Ag2Ba3S4 (C2/c) by HSE06 -> theoretical least direct gap 2.93 eV, theoretical band gap with spin-orbit coupling 2.92 eV
Ti4ScN6 (Cmcm) by r2SCAN -> shear modulus 158 GPa, Young's modulus 389 GPa
Cu2HfGa (P63/mmc), neutral Ga vacancy by r2SCAN+rVV10 -> change of the net moment by a vacancy 0.00 μB
Ga3Co2La3 (Cmcm) by r2SCAN -> bulk modulus 54 GPa
Ca3Pd4As4 (Immm), (121) surface by r2SCAN -> work function 3.85 eV
fluorite-type LuH2 by r2SCAN -> formation energy -0.76 eV/atom; vs experimental value: formation enthalpy -208 kJ/mol
W13Ta3 (Amm2) by r2SCAN -> density 18.78 g/cm³, energy above competing phases 11 meV/atom, cohesive energy 8.04 eV/atom, states at Fermi level 0.34 per eV per atom
La4ON3(201) surface (Cmmm) by r2SCAN -> surface energy 0.73 J/m2
Pt5B2 (C2/c), (100) surface by r2SCAN+rVV10 -> surface energy 1.75 J/m2
CdAsP (I212121) by HSE06 with spin-orbit coupling where it matters, averaged at 300 K, over all directions -> mean hole mass in HSE06 0.55 mₑ
Nb2Se9 (P-1) by r2SCAN+rVV10 -> bulk modulus 21 GPa
AgSm3SiS7(10-10) surface (P63) by the study of adsorption in HSE06+D4 (starting from r2SCAN's structures) (remark: at this coverage) -> adsorption energy of H by HSE06+D4 1.00 eV
DyBi2O4Br (P4/mmm) by r2SCAN (remark: 4f moments left out) -> net magnetic moment 0.00 μB/atom
Tm2Ti2O7 (Fd-3m) by r2SCAN -> volume 11.3 Å³/atom
Bi3Se4 (R-3m) by rev-vdW-DF2 -> volume 29.1 Å³/atom; vs experimental value: volume 29.67 Å³/atom (diffraction)
GaIn5Lu6O18 (Cm) by r2SCANh -> theoretical band gap 3.29 eV
hexagonal beta-CuSCN(11-20) surface by r2SCAN -> ionization energy 5.08 eV; vs experimental value: CuSCN (beta-CuSCN, P63mc): ionisation energy 5.72 eV (film, synchrotron photoelectron spectroscopy)
ZnCaOS (P63mc) by HSE06 -> volume 17.5 Å³/atom
PdRh3La6 (P21/m) by PBEsol -> density 7.46 g/cm³, energy above competing phases 48 meV/atom, states at Fermi level 0.80 per eV per atom
Zr3Ba2S8 (C2/m) by r2SCAN+rVV10 -> static permittivity that screens a point charge 19.3
Bi3Hf4Te(001) surface (Pmmn) by r2SCAN -> adsorption energy of whole H2O in r2SCAN -0.13 eV
PbTe2 (I4/mcm) by r2SCAN+rVV10 -> volume 33.0 Å³/atom
AlCdAsS (R3m) by r2SCAN+rVV10 -> net magnetic moment 0.00 μB/atom
InYSe2 (R-3m) by evGW0 from r2SCAN -> least direct gap by evGW0 2.65 eV